First-principles data

1. cubic Pt (Fm-3m, No. 225): EAM (force field) bulk elastic modulus 281 GPa [expt.: bulk modulus 278 GPa]